Pb2BiNbO6 (C2/m)
functional: LDA
theoretical band gap: 1.65 eV

NiAs-type MgSe (P6<sub>3</sub>/mmc), biaxially strained by +0.75% in the (0001) plane
functional: HSE12
theoretical band gap: 3.70 eV
expt.: unstrained MgSe (zincblende, F-43m): band gap 4.0 eV

orthorhombic Al<sub>3</sub>RhTiW (Amm2)
functional: HSE
theoretical band gap: 0.00 eV

orthorhombic HfTi (Pmma)
functional: r²SCAN
remark: doubtful: it relaxed to a cell whose proportions differ from the given one's by over 8%
theoretical band gap: 0.00 eV

YNbO4 (I41/amd), +1.5% shear strain between [100] and [001]
functional: B1WC
theoretical band gap: 5.54 eV
expt.: unstrained YNbO4 (C2/c): band gap 4.1 eV (powder, absorption edge and luminescence excitation)

orthorhombic N<sub>6</sub>Sr (Fddd)
functional: GGA-PBEsol
theoretical band gap: 3.63 eV

MnWO4 (P-1), on the lattice of CuWO4
functional: HISS
theoretical band gap: 3.53 eV

Ba4SeTe3 (Pmmm)
functional: HISS+SOC
theoretical band gap: 2.31 eV

GaTaO4 (F-43m)
functional: DSH
theoretical band gap: 9.33 eV
expt.: GaTaO4 (P2/c): band gap 4.61 eV (powder, diffuse reflectance)

SrPbAlNbO6 (F-43m)
functional: DSH
theoretical band gap: 4.85 eV

cubic AgNiP (F-43m)
functional: r²SCAN
theoretical band gap: 0.00 eV

tetragonal Cu<sub>2</sub>GeMgSe<sub>4</sub> (I-42m), +3% uniaxial strain parallel to [001]
functional: revPBE0
theoretical band gap: 1.83 eV

Ru3Pt2Ni (P4/mmm)
functional: GGA-PBEsol
theoretical band gap: 0.00 eV

orthorhombic GeSe<sub>2</sub> (C222)
functional: LDA
theoretical band gap: 0.00 eV
expt.: GeSe2 (amorphous): optical gap 2.2 eV (optical absorption)

orthorhombic CNTi<sub>2</sub> (Pnnm), constrained to the Zr<sub>2</sub>CN lattice
functional: HSEsol
theoretical band gap: 0.00 eV

tetragonal LuMgNO (P4/mmm)
functional: HSE
theoretical band gap: 2.11 eV

orthorhombic BGa<sub>3</sub>P<sub>3</sub>Sb (Amm2), constrained to the Al<sub>3</sub>BP<sub>3</sub>Sb lattice
functional: HSEsol+SOC
theoretical band gap: 1.34 eV

tetragonal Ga<sub>4</sub>MnRe<sub>3</sub>Si<sub>4</sub> (I4mm), -1.5% uniaxial strain parallel to [110]
functional: revPBE0
theoretical band gap: 1.59 eV

tetragonal AgInLaMg<sub>4</sub> (P4/mmm)
functional: r²SCAN
theoretical band gap: 0.00 eV

triclinic PSe<sub>4</sub>Y (P-1)
functional: HSEsol
theoretical band gap: 2.10 eV

trigonal B<sub>2</sub>InP<sub>2</sub>Sb (P3m1)
functional: r2SCAN+D4
theoretical band gap: 0.00 eV

trigonal BaCa<sub>2</sub>S<sub>3</sub> (P-3m1), constrained to the BaSr<sub>2</sub>S<sub>3</sub> lattice
functional: HSE
theoretical band gap: 3.28 eV

Ti2CAs (P63/mmc)
functional: LDA
theoretical band gap: 0.00 eV

cubic AsAuBaSr (F-43m), constrained to the BaSrAuSb lattice
functional: GGA-PBEsol
theoretical band gap: 0.51 eV